Formula  Symmetry  System  expt.  Theory  Result
MoGaGe$_{2}$  P4$_{2}$/mnm  -  -  DFT (r2SCAN)  formation energy -0.02 eV/atom
Na$_{2}$As  I4/mcm  -  -  r²SCAN, for the best-conducting or the mean polarisation  photon energy at which transitions between bands give an ε2 of 1 for the best-conducting or the mean polarisation 3.69 eV; energy of the lowest plasmon for the best-conducting or the mean polarisation 3.15 eV
CaRu4B4  P42/n  -  -  DFT (PBEsol)  shear modulus 88 GPa; Young's modulus 233 GPa
Sc$_{3}$PtAu$_{2}$Si$_{2}$Sb  Imm2  -  -  DFT (r2SCAN)  formation energy -0.93 eV/atom
HgWS$_{2}$  P-3m1  temperature: 300, doping: 20  -  r²SCAN with spin-orbit coupling  conductivity mass with 10²⁰ electrons per cm³ at 300 K 0.56 mₑ; peak power factor with electrons at 300 K for 10 fs 58.5 μW/(cm K²); peak power factor with electrons at 300 K for 10 fs along the best axis 80.3 μW/(cm K²); conductivity mass with 10²⁰ holes per cm³ at 300 K 0.43 mₑ; peak power factor with holes at 300 K for 10 fs 19.2 μW/(cm K²); peak power factor with holes at 300 K for 10 fs along the best axis 28.7 μW/(cm K²)
TiGeO$_{3}$  R3m  -  -  MPB, on r²SCAN+rVV10 with the gap of HSE06  least pitch of two waveguides at 633 nm 690 nm
CsCuPTeSe$_{2}$  P2$_{1}$/c  -  -  DFT (r2SCAN)  formation energy -0.57 eV/atom
RbNi$_{2}$P$_{2}$  I4/mmm  -  -  DFT (r2SCAN)  volume 19.7 Å³/atom
CaPb$_{4}$Se$_{5}$  R-3m  -  -  phonons at Γ and the response to a field (r²SCAN+rVV10)  static permittivity, as AMSET was given it 73.1; polar phonon's effective energy 19 meV
Sr2SiSb4  I-42d  -  -  DFT (r2SCAN)  volume 33.8 Å³/atom
CuAl2Si2As5  P1  -  -  DFT (r2SCAN)  electronic permittivity by r2SCAN 11.40
LiCu$_{2}$Ge  Fm-3m  -  -  r²SCAN with the coupling to phonons  Sommerfeld coefficient γ in r2SCAN 2.91 mJ/(mol K²)
MoAs$_{2}$Te$_{2}$  P3m1  -  -  HSE06 with spin-orbit coupling where it matters, at 300 K  density-of-states mass of the holes in HSE06 1.53 mₑ
Lu2MgAu2Se5  P3m1  -  -  HSEsol  computed least direct gap 2.64 eV; computed band gap with spin-orbit coupling 2.27 eV; density 6.93 g/cm³; energy above competing phases 64 meV/atom
CsLu(SeO$_{3}$)Br$_{2}$  P2$_{1}$/c  temperature: 300  -  DFT (r2SCAN)  lattice thermal conductivity along c at 300 K by the Boltzmann equation in r2SCAN 0.22 W/(m K)
WMoSi4  P4/mmm  -  -  hybrid DFT (HSE06)  computed band gap 0.00 eV
Cr$_{2}$C  Pbcn  (121) surface  -  DFT (r2SCAN)  surface energy 2.45 J/m2
TiFeCo$_{4}$Si$_{2}$  P4/mmm  -  -  DFT (r2SCAN)  volume 11.3 Å³/atom
trirutile Ta$_{2}$VO$_{6}$  -  -  -  HSEsol  net magnetic moment 0.00 μB/atom
CsInWO4Br2  C2/m  -  -  hybrid DFT (HSE06)  computed least direct gap 4.45 eV; computed band gap with spin-orbit coupling 4.31 eV; density 4.80 g/cm³; energy above competing phases -1 meV/atom
Zn10Ni3O16  C2/m  -  -  DFT (r2SCAN)  volume 10.1 Å³/atom
Pt$_{6}$Sn$_{2}$B  Fm-3m  -  -  DFT (r2SCAN)  density 16.58 g/cm³; energy above competing phases 164 meV/atom; cohesive energy 5.41 eV/atom; states at Fermi level 0.90 per eV per atom
Os$_{2}$TaGa  Fm-3m  -  -  r²SCAN+rVV10  volume 14.8 Å³/atom
Co$_{2}$P  Fm-3m  spin-orbit: if heavy  -  DFT (r2SCAN)  resistivity at 300 K of a square wire 8 nm wide in r2SCAN, with any correction for spin-orbit coupling 14.1 μΩ cm
LiLuTaN$_{3}$  C2  (10-1) surface  -  DFT (r2SCAN)  surface energy 1.05 J/m2
In$_{4}$S$_{3}$  Pnnm  temperature: 600, bands: hse06, carriers: holes, doping: 19  -  AMSET without the carriers' screening of phonons (r²SCAN's bands fitted to HSE06's, with spin-orbit coupling)  Seebeck coefficient with 10¹⁹ holes per cm³ at 600 K by AMSET 331 μV/K; peak power factor with holes at 600 K by AMSET 4.0 μW/(cm K²); peak power factor with holes at 600 K by AMSET along the best axis 5.8 μW/(cm K²); ratio of the best axis's peak power factor with holes at 600 K by AMSET to the worst axis's at that doping 2.7; peak figure of merit with holes at 600 K for an assumed lattice 0.22
Li$_{5}$RhN$_{4}$  P4/m  -  -  DFT (r2SCAN)  bulk modulus 104 GPa
PH$_{2}$F$_{3}$  Imm2  -  -  hybrid DFT (HSE06)  computed band gap 8.13 eV
HfZrRu$_{2}$  Fm-3m  -  -  DFT (r2SCAN)  bulk modulus 202 GPa
La$_{2}$CrO$_{6}$  C2/c  -  band gap = 2.39 eV (powder, diffuse reflectance absorption edge)  r²SCAN+U  computed least direct gap 2.26 eV
(SF$_{3}$)(BF$_{4}$)  R3m  -  -  BSE on r²SCAN  linear dichroism of the S K edge 2.12 Mb; depth of the S K edge's first peak under the conduction band by the Bethe-Salpeter equation 7.9 eV
NF$_{3}$  Fd-3  (100) surface  -  r²SCAN+rVV10  surface energy 0.02 J/m2